{"formula": "LiRaP", "sg": "#129", "xc": "an independent-particle absorption spectrum (r²SCAN+rVV10, shifted to HSE06's gap)", "theoretical maximum solar cell efficiency for a film 100 nm thick [%]": 15.1, "Δn at 589 nm": 0.050, "real refractive index (589 nm)": 3.21, "theoretical absorption onset offset E_onset − Eg [eV]": 0.01}
{"formula": "DyRhBi", "sg": "#189", "xc": "DFT-PBEsol", "V/N [Å^3/atom]": 22}
{"formula": "Na3Y(BO3)2", "sg": "P21/c", "xc": "DFT-r2SCAN", "static dielectric constant ε0": 9}
{"formula": "Li2RhBi", "sg": "#216", "case": "wavelength: 633, thickness: 10", "xc": "PBEsol, from the optical spectrum", "ħω_p (Drude) [eV]": 5.99}
{"formula": "PdP4", "sg": "#12", "xc": "DFT-r2SCAN", "theoretical band gap [eV]": 0.0}
{"formula": "LaI5", "sg": "#18", "xc": "r²SCAN+rVV10", "theoretical band gap [eV]": 1.1}
{"formula": "C15 YIr2", "sg": "Fd-3m", "xc": "DFT-PBEsol", "enthalpy of formation [eV atom⁻¹]": -0.8, "observed": "formation enthalpy = -178.2 kJ/mol (powder, direct synthesis calorimetry at 1473 K)"}
{"formula": "K3Pd4Ag11", "sg": "#191", "xc": "DFT-r2SCAN", "total magnetic moment per atom [μ_B/atom]": 0.0}
{"formula": "CsCd2", "sg": "#129", "xc": "DFT-r2SCAN", "volumetric mass density [g/cm3]": 4.94, "energy relative to competing phases [meV per atom]": 14, "energy of cohesion [eV atom⁻¹]": 1.02, "DOS at the Fermi level [per eV per atom]": 0.35}
{"formula": "LiLaO(OH)2", "sg": "#4", "xc": "DFT-HSE06", "total magnetic moment per atom [μ_B/atom]": 0.0}
{"formula": "Hf3Os3SiAs2", "sg": "#189", "xc": "a learned potential, harmonic, on a structure that the potential relaxed and DFT didn't", "lowest Γ-point optical phonon frequency from a machine-learned potential (negative if imaginary) [cm^-1]": 50, "ω_max(Γ) (MLIP, no LO-TO splitting) [cm^-1]": 414, "lowest phonon frequency at cell-doubling wavevectors from a machine-learning potential (negative if imaginary) [cm^-1]": -24, "frequency of the most unstable phonon mode with a machine-learned interatomic potential (negative, or 0 if all modes are stable) [cm^-1]": -24, "maximum phonon frequency (machine-learning potential) [cm^-1]": 419}
{"formula": "Tl2WO4", "sg": "F-43m", "xc": "r²SCAN+rVV10", "total magnetic moment per atom [μ_B/atom]": 0.0}